First-principles data

[DFT (r2SCAN)] Fe₂TiIn [Fm3̄m], (110) surface plane: work function Φ = 4.26 eV
[Boltzmann equation in the hybrid HSE06] Mg2ZnTe3 [Cc], temperature: 300: direction-averaged lattice thermal conductivity κ_lat at 300 K from the HSE06 phonon BTE = 10.67 W/(m·K), smallest eigenvalue of κ_lat (HSE06, phonon BTE, T = 300 K) = 10.19 W/(m·K), highest-to-lowest directional ratio of lattice thermal conductivity κl at 300 K obtained by solving the BTE with HSE06 = 1.12, mean relative phonon linewidth at 300 K (BTE, HSE06) = 0.90 %
[DFT (r2SCAN)] MnFeAl2 [P4/mmm]: highest magnetic moment on any atom = 3.16 μ_B, magnetic polarization J = 0.00 T, Fermi-level spin polarization magnitude = 0.00 %, ferromagnetic stabilization energy relative to the lowest competing magnetic order = -84 meV per magnetic atom [experiment: MnFeAl2 (alloy, Pm-3m): saturation moment per atom = 0.44 μB (2 K, SQUID)]
[DFT (r2SCAN)] Gd2Mo3O12 [C2/c]: average volume per atom = 13.8 Å^3/atom [experiment: volume = 13.74 Å³/atom (300 K, diffraction)]